Simulation summary

MACE-MPA-0 (machine-learned potential) gives MgZr3Pt2PdAl2 (010) [Amm2] (18.6 Å film) a specific surface energy of 1.83 J/m².

Measurements on Sr2SiO4 (P21/c) find a = 5.661, b = 7.081 Å (298 K, synchrotron powder X-ray diffraction, on the paper's own axes). hybrid DFT (HSE06) gives β-Sr2SiO4 [P21/c] a unit cell dimension a of 5.694 Å, a cell parameter along the b axis of 7.086 Å, a length of lattice vector c of 11.01 Å and a lattice parameter β (conventional cell) of 117.7 °.

DFT (r2SCAN) predicts that the neutral point defect Vac_Te in ordered PbSe0.5Te0.5 [Pmmn] (32-atom cell, from the pure elements) has a formation energy E_f of 2.27 eV.

rVV10 predicts that Ta2Mo2S3Se5 [P3m1] has a DOS within ~0.4 eV of EF of 0.404 states/eV per atom.

MACE-MPA-0 (machine-learned potential) predicts that Li8SrCaBi4 [P2/m] has a ΔHf of -0.64 eV/atom.

DFT (r2SCAN) gives KNa2P (010) [Pmmn] (12.8 Å film) an electron affinity of 1.92 eV.

DFT (r2SCAN) predicts that the neutral point defect Vac_Ti (5-fold site) in ordered Zr2.5Ti2.5Ge3 [Amm2] (32-atom cell) has a mean outward NN displacement Δr around the defect of 0.000 Å and a largest host-atom relaxation distance of 0.062 Å.

DFT (r2SCAN) gives a neutral Sb vacancy (site 4 of 5) in In2Al6As3Sb5 [R3m] (48-atom cell, from the pure elements) (remark: doubtful: it includes the strain energy of another functional's geometry) a formation energy E_f of 3.84 eV.

Experiment gives Ba2LaRuO6 (P-1) an ordered moment of 1.96 μB (powder, for Ru, neutron diffraction). r2SCANh gives Ba2LaRuO6 [R-3] (remark: not the ground state) a computed largest eigenvalue gap in the neighborhood of the Fermi level of 2.009 eV, a computed energy gap between occupied and unoccupied states of 2.009 eV and a largest local magnetic moment (spin contribution) of 1.874 μ_B.

PET-OMat-S (machine-learned potential) gives CoCu4 (0001) [R-3m] (10.3 Å film) a specific surface energy of 1.42 J/m².

HISS gives the neutral point defect Vac_Sn (site 1 of 2) in ordered Sn0.75Ge0.25O2 [C222] (36-atom cell) a computed energy gap between occupied and unoccupied states of 1.717 eV, a M_tot per cell of 4 μ_B and a largest local magnetic moment (spin contribution) of 0.821 μ_B.

r2SCAN+D3(BJ)-ATM gives the neutral point defect Vac_S (next to 1 Ag, 2 In and 1 Mg) in Mg2AgInS4 [Cm] (32-atom cell, from the pure elements) (remark: doubtful: it includes the strain energy of another functional's geometry) a formation energy E_f of 2.98 eV.

hybrid DFT (HSE06) predicts that a sheet of MnSnS4 [P2/m] (2 layers) has an ionisation energy of 6.61 eV.

rev-vdW-DF2 gives Ba2Cd2Sb3 [C2/m] a computed energy gap between occupied and unoccupied states of 0.000 eV.

SOGGA gives RuBiPb [Fdd2] a ΔHf of 0.26 eV/atom.

PET-MAD-S 1.6+D3(BJ) (machine-learned potential) predicts that ordered WS1.5Te0.5 [C2/m] has a min. optical phonon freq. at Γ (imag. as negative) of 16.64 1/cm.